{"formula": "gamma-GaSe", "sg": "R3m", "case": "sheet, 2 layers", "xc": "HSE06@PBE", "calculated E_g (direct) [eV]": 2.389, "experiment": "GaSe (R3m): band gap = 3.5 eV (film, doped, 1 layer, 77 K, Scanning tunnelling spectroscopy)"}
{"formula": "hexagonal GaP (10-10)", "case": "10.1 Å film", "xc": "PET-OMAD-S (machine-learned potential)", "specific surface energy [J m⁻²]": 0.75, "experiment": "GaP (F-43m): surface energy = 1.5 J/m² (single crystal, (110) face, indentation bend fracture)"}
{"formula": "rocksalt MnO (0 0 1)", "case": "4.3 Å film", "xc": "PET-OMat-S (machine-learned potential)", "remark": "not the ground state", "specific surface energy [J m⁻²]": 0.53}
{"formula": "Ge7Si", "sg": "R3", "xc": "GFN1-xTB (tight binding)", "near-Fermi-level density of states (DOS, window half-width ≈ 0.4 eV) [states/eV per atom]": 0.195}